Simulation summary

Compound; Symmetry; System; Functional; Calculated band gap [eV]; expt.
MoSSe; Cm; (100) biaxial strain, ε = +1.5%; HSE06@PBE; 1.1; MoSSe (Janus 1H monolayer, P3m1): optical gap 1.75 eV (monolayer, 77 K, photoluminescence)
TlO₄Cl; F4̄3m; +2.25% (110) biaxial strain, out-of-plane dimension fixed; DFT-LDA; 4.5; -
wurtzite InN; -; -; PBEsol0; 1.0; band gap 0.7 eV (300 K, direct)
InGa₃Sb₄; Pm; -; revPBE; 0.0; Ga0.75In0.25Sb (alloy, F-43m): band gap 0.5 eV (polycrystal, 300 K, electrical and optical)
CdCl₂; R3̄m; -; r2SCAN+D3(BJ); 4.2; band gap 6.4 eV (single crystal, near-normal-incidence reflectance)
Zr₃CN; R3̄; (0001) biaxial strain, ε = -2%; DFT-LDA; 0.0; -
WMoCo6; P-6m2; +3% uniaxial strain along [11-20]; DFT-LDA; 0.0; -
Na2MoO4; Fd-3m; -; GGA-PBE; 4.3; optical gap 4.57 eV (absorption edge from [F(R)hv]^2 plot, UV-Vis diffuse reflectance)
Ca2Sb; I4/mmm; -; LDA (VWN); 0.0; -
WHf₃O₈; P2/m; at the lattice parameters of WRu₃O₈; GGA-PBEsol; 0.0; -
Ge₂SbBiTe₅; P3m1; -; rVV10; 0.4; -
KRb3Ni2O4; Amm2; +2.4% biaxial strain in the (001) plane; HSE06 hybrid DFT; 3.9; -